When Na2VI3F (space group Immm) is calculated with PET-OMat-S (machine-learned potential) (remark: without LO-TO splitting), the highest-frequency Γ mode without LO–TO splitting is 429 cm-1.
When Co2NiAl (space group P4/mmm) (under uniaxial strain of -1% in the [110] direction) is calculated with PET-OMat-S (machine-learned potential) (remark: without LO-TO splitting), the highest-frequency Γ mode without LO–TO splitting is 346 cm-1.
We ran DFT-r2SCAN on WNi3Ga2 (space group P4/mmm) (remark: without LO-TO splitting) and found that its highest-frequency Γ mode without LO–TO splitting is 238 cm-1.
When LaScIn4 (space group P6/mmm) is calculated with SOGGA11 (remark: without LO-TO splitting), the highest-frequency Γ mode without LO–TO splitting is 250 cm-1.
When ordered Ga0.75Al0.25P0.25Sb0.75 (space group Cm) (-1% isotropic strain within the (010) plane) is calculated with PET-OMat-S (machine-learned potential) (remark: without LO-TO splitting), the highest-frequency Γ mode without LO–TO splitting is 384 cm-1.
We ran DFT (LDA) on 3R-CuAlO2 (+2% isotropic strain within the (10-10) plane) (remark: without LO-TO splitting) and found that its highest-frequency Γ mode without LO–TO splitting is 733 cm-1. Experimentally, unstrained CuAlO2 (delafossite, R-3m) has a highest zone-centre phonon of 767 cm⁻¹ (powder, Raman spectroscopy).
When Cr3Si-type Ti3Pt (at 4.5 gigapascals) is calculated with DFT-PBEsol (remark: without LO-TO splitting), the highest-frequency Γ mode without LO–TO splitting is 322 cm-1.
When K2ZrCl2I4 (space group C2/m) is calculated with DFT-HSE06 (remark: without LO-TO splitting), the highest-frequency Γ mode without LO–TO splitting is 313 cm-1.
We ran PET-OMat-S (machine-learned potential) on La2ZnPtO6 (space group R-3) (remark: without LO-TO splitting) and found that its highest-frequency Γ mode without LO–TO splitting is 622 cm-1.
We ran DFT-PBEsol on SrMgZn2Al2 (space group P-3m1) (remark: without LO-TO splitting) and found that its highest-frequency Γ mode without LO–TO splitting is 287 cm-1.
When Ba2Ag2SeTeF2 (space group P4mm) (+3% isotropic strain within the (100) plane) is calculated with PET-MAD-S 1.6 (machine-learned potential) (remark: without LO-TO splitting), the highest-frequency Γ mode without LO–TO splitting is 246 cm-1.
We ran DFT (LDA) on RbMgBi (space group P4/nmm) (-1.5% isotropic strain within the (110) plane) (remark: without LO-TO splitting) and found that its highest-frequency Γ mode without LO–TO splitting is 251 cm-1.